DFT results

Formula	Space group	experimental value	Theory	Result
IrAs3	Im-3, cubic	-	vdW-DF2	G_iso 68.3 GPa; isotropic modulus of elasticity E 165 GPa; effective isotropic Poisson ratio 0.209; elastic tensor component C11 193 GPa; elastic tensor component C12 45.2 GPa; elastic tensor component C13 45.2 GPa
cubic perovskite KMnF3	-	shear modulus 30.96 GPa (cubic perovskite, 298 K, Hill average of single-crystal elastic constants, ultrasonic pulse), Poisson's ratio 0.294 (cubic perovskite, 298 K, Hill average of single-crystal elastic constants, ultrasonic pulse), C11 114.6 GPa (cubic, single crystal, Brillouin scattering), C12 40.5 GPa (perovskite, single crystal, 298 K, Brillouin light scattering)	r²SCAN+D4	G_iso 31.2 GPa; isotropic modulus of elasticity E 81.7 GPa; effective isotropic Poisson ratio 0.307; elastic tensor component C11 128 GPa; elastic tensor component C12 41.8 GPa; elastic tensor component C13 41.8 GPa
K2Ca(CO3)2	R-3m	-	r2SCAN meta-GGA	G_iso 24.3 GPa; isotropic modulus of elasticity E 63.4 GPa; effective isotropic Poisson ratio 0.301; elastic tensor component C11 130 GPa; elastic tensor component C12 41.1 GPa; elastic tensor component C13 32.5 GPa
Fe3Al	Fm-3m	Young's modulus 140 GPa, C11 171 GPa (298 K), C12 130.61 GPa (DO3)	GGA-PBEsol	G_iso 88.7 GPa; isotropic modulus of elasticity E 231 GPa; effective isotropic Poisson ratio 0.301; elastic tensor component C11 242 GPa; elastic tensor component C12 169 GPa; elastic tensor component C13 169 GPa
skutterudite CoP3	-	-	AM05	G_iso 123 GPa; isotropic modulus of elasticity E 296 GPa; effective isotropic Poisson ratio 0.204; elastic tensor component C11 344 GPa; elastic tensor component C12 78.5 GPa; elastic tensor component C13 78.5 GPa
NaVSi2O6	C2/c	-	GGA-PBE	G_iso 65.9 GPa; isotropic modulus of elasticity E 165 GPa; effective isotropic Poisson ratio 0.253; elastic tensor component C11 204 GPa; elastic tensor component C12 84.9 GPa; elastic tensor component C13 49.8 GPa
γ-CuBr	F-43m	C11 43.5 GPa, C12 34.9 GPa	vdW-DF3-opt2	G_iso 10.4 GPa; isotropic modulus of elasticity E 29.2 GPa; effective isotropic Poisson ratio 0.401; elastic tensor component C11 56.5 GPa; elastic tensor component C12 45.5 GPa; elastic tensor component C13 45.5 GPa
MgO	Fm-3m, cubic	shear modulus 131 GPa, Young's modulus 310 GPa (ceramic, 298 K), Poisson's ratio 0.18 (295 K, Voigt-Reuss-Hill average of measured elastic constants), C11 297.08 GPa (single crystal, 298 K), C12 95.36 GPa (single crystal, 298 K)	PBE0	G_iso 133 GPa; isotropic modulus of elasticity E 314 GPa; effective isotropic Poisson ratio 0.186; elastic tensor component C11 306 GPa; elastic tensor component C12 97.5 GPa; elastic tensor component C13 97.5 GPa
hexagonal La2O3	P-3m1, trigonal	-	r²SCAN0	G_iso 46.1 GPa; isotropic modulus of elasticity E 123 GPa; effective isotropic Poisson ratio 0.339; elastic tensor component C11 225 GPa; elastic tensor component C12 132 GPa; elastic tensor component C13 88.5 GPa
Ti2AlN MAX phase	-	shear modulus 124 GPa (MAX phase, hexagonal), Young's modulus 277 GPa (211 MAX phase), Poisson's ratio 0.238 (ultrasonic pulse echo)	SCAN	G_iso 130 GPa; isotropic modulus of elasticity E 310 GPa; effective isotropic Poisson ratio 0.192; elastic tensor component C11 342 GPa; elastic tensor component C12 72.8 GPa; elastic tensor component C13 94.5 GPa
BeTe	F-43m, cubic	BeTe (F-43m): C11 89 GPa (film, Raman frequencies of folded acoustic phonons)	vdW-DF-cx	G_iso 39.4 GPa; isotropic modulus of elasticity E 96.5 GPa; effective isotropic Poisson ratio 0.225; elastic tensor component C11 96.5 GPa; elastic tensor component C12 39.5 GPa; elastic tensor component C13 39.5 GPa
ReB4	P63/mmc, hexagonal	-	HSEsol	G_iso 262 GPa; isotropic modulus of elasticity E 626 GPa; effective isotropic Poisson ratio 0.196; elastic tensor component C11 641 GPa; elastic tensor component C12 141 GPa; elastic tensor component C13 124 GPa
Mg2Si	Fm-3m, cubic	shear modulus 47.6 GPa (single crystal, isotropic average of measured single-crystal elastic constants), Young's modulus 120 GPa (antifluorite), Poisson's ratio 0.18, C11 121 GPa (300 K), C12 22 GPa	LAK	G_iso 55.3 GPa; isotropic modulus of elasticity E 128 GPa; effective isotropic Poisson ratio 0.155; elastic tensor component C11 136 GPa; elastic tensor component C12 24.7 GPa; elastic tensor component C13 24.7 GPa
rock-salt YbSe	-	-	r²SCAN+rVV10	G_iso 46.1 GPa; isotropic modulus of elasticity E 110 GPa; effective isotropic Poisson ratio 0.193; elastic tensor component C11 160 GPa; elastic tensor component C12 9.6 GPa; elastic tensor component C13 9.6 GPa
YB6	Pm-3m	Young's modulus 383 GPa	r²SCAN+rVV10	G_iso 86.8 GPa; isotropic modulus of elasticity E 224 GPa; effective isotropic Poisson ratio 0.294; elastic tensor component C11 486 GPa; elastic tensor component C12 29.0 GPa; elastic tensor component C13 29.0 GPa
α-spodumene (LiAlSi2O6)	-	shear modulus 72 GPa (spodumene, single crystal, 298 K, isotropic aggregate value), Poisson's ratio 0.26 (spodumene, isotropic Voigt-Reuss-Hill average from single-crystal elastic constants); LiAlSi2O6 (keatite type, P41212): Young's modulus 118 GPa (ceramic)	DFT-LDA	G_iso 81.8 GPa; isotropic modulus of elasticity E 207 GPa; effective isotropic Poisson ratio 0.268; elastic tensor component C11 225 GPa; elastic tensor component C12 105 GPa; elastic tensor component C13 114 GPa
Ti3SiC2 MAX phase	-	shear modulus 142 GPa (polycrystal), Young's modulus 343 GPa (300 K, resonant ultrasound spectroscopy), Poisson's ratio 0.2	GGA-PBEsol	G_iso 149 GPa; isotropic modulus of elasticity E 358 GPa; effective isotropic Poisson ratio 0.198; elastic tensor component C11 387 GPa; elastic tensor component C12 95.3 GPa; elastic tensor component C13 110 GPa
PbBrF	P4/nmm	-	r²SCAN+rVV10	G_iso 20.2 GPa; isotropic modulus of elasticity E 53.4 GPa; effective isotropic Poisson ratio 0.319; elastic tensor component C11 83.8 GPa; elastic tensor component C12 44.3 GPa; elastic tensor component C13 40.0 GPa
reedmergnerite (NaSi3BO8)	-	-	r²SCANh	G_iso 51.5 GPa; isotropic modulus of elasticity E 126 GPa; effective isotropic Poisson ratio 0.228; elastic tensor component C11 233 GPa; elastic tensor component C12 13.4 GPa; elastic tensor component C13 51.4 GPa
BaMnF4	Cmc21	-	SCAN	G_iso 22.8 GPa; isotropic modulus of elasticity E 60.6 GPa; effective isotropic Poisson ratio 0.329; elastic tensor component C11 148 GPa; elastic tensor component C12 43.9 GPa; elastic tensor component C13 63.7 GPa
CsCl-type TmCd	-	-	rev-vdW-DF2	G_iso 29.2 GPa; isotropic modulus of elasticity E 76.4 GPa; effective isotropic Poisson ratio 0.307; elastic tensor component C11 84.7 GPa; elastic tensor component C12 56.8 GPa; elastic tensor component C13 56.8 GPa
rock-salt CrN	Fm-3m	Young's modulus 400 GPa (B1-NaCl); CrN (Fm-3m): Poisson's ratio 0.22 (film)	GGA-PBEsol	G_iso 152 GPa; isotropic modulus of elasticity E 387 GPa; effective isotropic Poisson ratio 0.268
rock-salt LaS	Fm-3m, cubic	-	r²SCAN+D3	G_iso 42.5 GPa; isotropic modulus of elasticity E 110 GPa; effective isotropic Poisson ratio 0.292; elastic tensor component C11 212 GPa; elastic tensor component C12 25.7 GPa; elastic tensor component C13 25.7 GPa
mullite-type PbAlO(BO3)	-	-	RPBE	G_iso 40.7 GPa; isotropic modulus of elasticity E 101 GPa; effective isotropic Poisson ratio 0.236; elastic tensor component C11 62.4 GPa; elastic tensor component C12 26.5 GPa; elastic tensor component C13 59.0 GPa
sodalite-type Ca4Al6WO16	I-43m, cubic	-	r²SCANh	G_iso 37.7 GPa; isotropic modulus of elasticity E 99.2 GPa; effective isotropic Poisson ratio 0.317; elastic tensor component C11 117 GPa; elastic tensor component C12 77.2 GPa; elastic tensor component C13 77.2 GPa
cubanite (CuFe2S3)	-	-	revPBE	G_iso 23.0 GPa; isotropic modulus of elasticity E 61.0 GPa; effective isotropic Poisson ratio 0.328; elastic tensor component C11 101 GPa; elastic tensor component C12 40.9 GPa; elastic tensor component C13 39.6 GPa
thorianite (ThO2)	-	shear modulus 100 GPa (fluorite), Young's modulus 240 GPa (ceramic, 99.5% pure, not fully dense (9.25 g/cm3)), Poisson's ratio 0.28 (cubic), C11 367 GPa (fluorite, single crystal, 300 K, ultrasonic pulse-echo), C12 106 GPa (fluorite, single crystal, 300 K, ultrasonic pulse-echo)	GGA-PBE	G_iso 87.4 GPa; isotropic modulus of elasticity E 227 GPa; effective isotropic Poisson ratio 0.298; elastic tensor component C11 351 GPa; elastic tensor component C12 106 GPa; elastic tensor component C13 106 GPa
Na3Li(SO4)2·6H2O	R3c, rhombohedral	-	MS2	G_iso 15.6 GPa; isotropic modulus of elasticity E 40.6 GPa; effective isotropic Poisson ratio 0.297; elastic tensor component C11 58.2 GPa; elastic tensor component C12 23.0 GPa; elastic tensor component C13 20.8 GPa
cubic BaTiO3	Pm-3m	Young's modulus 120 GPa (cubic, ceramic, above Tc), C11 214 GPa (cubic), C12 140 GPa (cubic); BaTiO3 (P4mm): shear modulus 37 GPa (298 K), Poisson's ratio 0.3 (ceramic, poled, 5.55 g/cm3)	HSEsol	G_iso 129 GPa; isotropic modulus of elasticity E 319 GPa; effective isotropic Poisson ratio 0.233; elastic tensor component C11 348 GPa; elastic tensor component C12 124 GPa; elastic tensor component C13 124 GPa
eulytine (Bi4Si3O12)	-	-	MS2	G_iso 54.1 GPa; isotropic modulus of elasticity E 127 GPa; effective isotropic Poisson ratio 0.172; elastic tensor component C11 141 GPa; elastic tensor component C12 26.1 GPa; elastic tensor component C13 26.1 GPa
zircon-type HoPO4	-	Young's modulus 170 GPa (polycrystal, 98% dense), Poisson's ratio 0.299 (polycrystal, 98% dense)	RPBE	G_iso 58.1 GPa; isotropic modulus of elasticity E 150 GPa; effective isotropic Poisson ratio 0.293; elastic tensor component C11 211 GPa; elastic tensor component C12 23.7 GPa; elastic tensor component C13 86.1 GPa
α-BiB3O6	C2	-	r²SCAN+D3	G_iso 35.8 GPa; isotropic modulus of elasticity E 88.2 GPa; effective isotropic Poisson ratio 0.230; elastic tensor component C11 237 GPa; elastic tensor component C12 67.7 GPa; elastic tensor component C13 71.1 GPa